Computed values

Pb6SeTe5 in No. 2, Sb-on-Te substitution (site 2 of 3), 1 in every 10 substituted / DFT (PBE) / cell parameter a: 4.563 angstrom / b lattice parameter: 7.930 angstrom / unit-cell parameter c: 12.18 angstrom / average of the 6 shortest interatomic distances from the doping site: 3.180 angstrom / ΔV_atom/V_atom: -0.887 %
ruthenium aluminide (RuAl) in No. 166, +1% biaxial strain in the (111) plane / DFT (PBEsol) / cell parameter a: 4.251 angstrom / unit-cell parameter c: 5.124 angstrom
TaWS4 in Pmma / PBE+D3(BJ) / cell parameter a: 11.99 angstrom / b lattice parameter: 3.233 angstrom / unit-cell parameter c: 5.609 angstrom / calculated density: 7.529 g/cm³ / mean nearest-neighbour distance: 2.423 angstrom / mean interlayer d-spacing: 5.997 angstrom
TaRe2 in I4/mmm / DFT (PBEsol) / cell parameter a: 3.150 angstrom / unit-cell parameter c: 9.398 angstrom / calculated density: 19.70 g/cm³ / mean nearest-neighbour distance: 2.718 angstrom / minimum interatomic distance: 2.718 angstrom
hexagonal close-packed rhenium, Zn on a lattice site, 1 in every 36 substituted / DFT (PBEsol) / cell parameter a: 2.752 angstrom / unit-cell parameter c: 4.428 angstrom / average of the 12 shortest interatomic distances from the doping site: 2.746 angstrom / ΔV_atom/V_atom: -0.255 %
HfSnO4 in No. 65, biaxial ε_∥ = +1.6% on (100) ≡ {110}_tet / DFT (PBE) / cell parameter a: 6.809 angstrom / b lattice parameter: 7.008 angstrom / unit-cell parameter c: 3.274 angstrom
CdZnTe2 in No. 156, In-on-Cd substitution (site 1 of 2), 1 in every 8 substituted / DFT (PBEsol) / cell parameter a: 4.444 angstrom / unit-cell parameter c: 14.67 angstrom / average of the 4 shortest interatomic distances from the doping site: 2.873 angstrom / ΔV_atom/V_atom: 1.083 %
MgHfN2 in No. 122, Al-on-Hf substitution, 1 in every 8 substituted / DFT (PBE) / cell parameter a: 4.823 angstrom / unit-cell parameter c: 9.620 angstrom / average of the 4 shortest interatomic distances from the doping site: 1.932 angstrom / ΔV_atom/V_atom: -1.832 %
Si6C5Ge in No. 157, P-on-Si substitution (site 3 of 3), 1 in every 18 substituted / DFT (r2SCAN) / cell parameter a: 5.578 angstrom / unit-cell parameter c: 5.246 angstrom / average of the 3 shortest interatomic distances from the doping site: 2.030 angstrom / ΔV_atom/V_atom: 0.217 %
CsCl-type MgPd / DFT (PBE) / cell parameter a: 3.184 angstrom / calculated density: 6.723 g/cm³ / mean nearest-neighbour distance: 2.758 angstrom / minimum interatomic distance: 2.758 angstrom [measured: a = 3.16 Å (diffraction)]
full-Heusler Co2FeAl / DFT (PBEsol) / cell parameter a: 5.624 angstrom [measured: a = 5.73 Å (bulk)]
WTiS2Te2 in No. 187, Se-on-Te substitution, 1 in every 8 substituted / PBE+D3(BJ) / cell parameter a: 3.259 angstrom / unit-cell parameter c: 13.36 angstrom / average of the 3 shortest interatomic distances from the doping site: 2.498 angstrom / ΔV_atom/V_atom: -0.254 %
LuSc2N3 in No. 164, C-on-N substitution (next to 6 Sc), doped with 16.7% carbon / DFT (PBEsol) / cell parameter a: 3.225 angstrom / unit-cell parameter c: 7.993 angstrom / average of the 6 shortest interatomic distances from the doping site: 2.331 angstrom / ΔV_atom/V_atom: 1.863 %
PbFBr in P4/nmm, Te substituting for Br, 1 in 8 / DFT (PBEsol) / cell parameter a: 4.148 angstrom / unit-cell parameter c: 7.642 angstrom / average of the 13 shortest interatomic distances from the doping site: 3.435 angstrom / ΔV_atom/V_atom: 1.533 %
ScAl5N6 in No. 146 / DFT (PBE) / cell parameter a: 5.571 angstrom / unit-cell parameter c: 15.07 angstrom
TiWAl6 in No. 65 / DFT (r2SCAN) / cell parameter a: 5.362 angstrom / b lattice parameter: 8.386 angstrom / unit-cell parameter c: 5.368 angstrom
MgZnO2 in No. 156 / DFT (PBE) / cell parameter a: 3.298 angstrom / unit-cell parameter c: 5.202 angstrom / calculated density: 4.125 g/cm³ / mean nearest-neighbour distance: 1.995 angstrom / minimum interatomic distance: 1.984 angstrom
Mg6N2PSb in No. 123 / DFT (PBEsol) / cell parameter a: 4.246 angstrom / unit-cell parameter c: 8.498 angstrom
In4P2AsSb in P1, Sn substituting for Sb, 1 in 4 / DFT (PBEsol) / cell parameter a: 4.216 angstrom / b lattice parameter: 7.489 angstrom / unit-cell parameter c: 7.549 angstrom / average of the 4 shortest interatomic distances from the doping site: 2.767 angstrom / ΔV_atom/V_atom: -0.132 %
In2PAs in No. 115 / DFT (PBE) / cell parameter a: 4.294 angstrom / unit-cell parameter c: 6.076 angstrom
selenium (Se) in No. 152, As on a lattice site, 1-in-27 doping, with +3% equibiaxial strain parallel to (0001) / PBE+D3(BJ) / cell parameter a: 4.183 angstrom / unit-cell parameter c: 4.999 angstrom / average of the 2 shortest interatomic distances from the doping site: 2.463 angstrom / ΔV_atom/V_atom: -0.994 %
Ir2Pd in I4/mmm, In substituting for Pd, under -0.8% of biaxial strain in the (001) plane, 11.1% In / DFT (PBEsol) / cell parameter a: 2.699 angstrom / unit-cell parameter c: 11.79 angstrom / average of the 12 shortest interatomic distances from the doping site: 2.769 angstrom / ΔV_atom/V_atom: 1.127 %
SnSiO4 in No. 65, N-on-O substitution (4-fold site), 3.12% N doping, +3% biaxial strain in the (010) plane ({110} in the parent tetragonal cell) / DFT (PBE) / cell parameter a: 6.481 angstrom / b lattice parameter: 6.519 angstrom / unit-cell parameter c: 3.067 angstrom / average of the 4 shortest interatomic distances from the doping site: 2.081 angstrom / ΔV_atom/V_atom: 0.192 %
211 MAX phase vanadium aluminum carbide, Zn-on-Al substitution, doped with 25% zinc / DFT (r2SCAN) / cell parameter a: 2.892 angstrom / unit-cell parameter c: 13.08 angstrom / average of the 12 shortest interatomic distances from the doping site: 2.810 angstrom / ΔV_atom/V_atom: 0.140 %